First-principles data

* TaO₂ (tantalum dioxide) [#205]: r²SCAN crystallographic density Dx 11.02 g/cm^3, average nearest-neighbor distance 2.062 Å, unit-cell edge length a 5.044 Å, average distance from the Ta site to its 6 nearest neighbors 2.062 Å; vs experiment: TaO2 (tetragonal, rutile-related): density 10.4 g/cm³
* Pd2Ni2GeSi3 [Pm]: SCAN (remark: doubtful: it includes the strain energy of another functional's geometry) heat of formation -0.50 eV per atom
* ordered In₀.₅Ga₀.₅S₀.₅Te₀.₅ [#6], +0.8% biaxial strain in the (001) plane: PBE mean atomic volume 31.3 A^3/atom
* K2SeBr6 [Fm-3m], -1% uniaxial strain along [110]: PBE (remark: doubtful) hole conductivity effective mass (directional harmonic mean) 1.141 m0
* ordered ZnS₀.₆Se₀.₄ [#160]: MACE-MPA-0 (machine-learned potential) mean atomic volume 21.6 A^3/atom
* B3 magnesium oxide: rVV10 heat of formation -2.81 eV per atom; vs experiment: MgO (periclase, Fm-3m): formation enthalpy -3.1188 eV/atom
* Zn₂MgSeTe₂ [#44], -2.4% biaxial strain in the (001) plane: PBEsol mean atomic volume 27.0 A^3/atom
* CdPb₃Te₄ [#74], -0.8% biaxial strain in the (100) plane: PBEsol elastic strain energy 1.831 meV per atom, average in-plane stress (tensile positive) -1.106 GPa
* Ta₃Cr₂TiC₆ [#143]: SevenNet-0 (machine-learned potential) C44 46.64 GPa, ν (Hill average) 0.393, longitudinal wave velocity of the polycrystalline aggregate 5.120 km s⁻¹, polycrystalline transverse sound velocity 2.153 km s⁻¹, elastic Debye temperature θD 325.6 K
* ZrSi₂O₆ [#21], +1.2% biaxial strain in the (001) plane: LDA mean atomic volume 17.0 A^3/atom
* double perovskite MoCaBa₂O₆, -3% biaxial strain in the (001) plane: PBE mean atomic volume 14.5 A^3/atom; vs experiment: unstrained MoCaBa2O6 (Fm-3m): volume 14.71 Å³/atom (diffraction)
* Zn₂MgO₃ [#44], -0.8% biaxial strain in the (001) plane: LDA mean atomic volume 11.4 A^3/atom
* SiO2 [I-4]: PBE unit-cell edge length a 8.839 Å, cell length c 5.060 Å, crystallographic density Dx 2.019 g/cm^3, average nearest-neighbor distance 1.635 Å; vs experiment: SiO2 (hexagonal quartz-like): density 2.65 g/cm³
* TaLi₂SbO₆ [#83]: LDA (VWN) (remark: doubtful) hole conductivity effective mass (directional harmonic mean) 1.683 m0
* AuCs [Pm-3m]: PBEsol crystallographic density Dx 7.562 g/cm^3, average nearest-neighbor distance 3.610 Å, unit-cell edge length a 4.169 Å, average distance from the Cs site to its 8 nearest neighbors 3.610 Å; vs experiment: density 7.065 g/cm³ (CsCl type), a = 4.262 Å (diffraction)
* In3GaAl2N6 [P3m1], P3m1 order with 12% unlike pairs: PET-OMat-S (machine-learned potential) C44 63.36 GPa, max. Γ phonon freq. (computed cell) 763.4 1/cm, E − E(P3m1 order, 25% unlike pairs) -3.187 meV per atom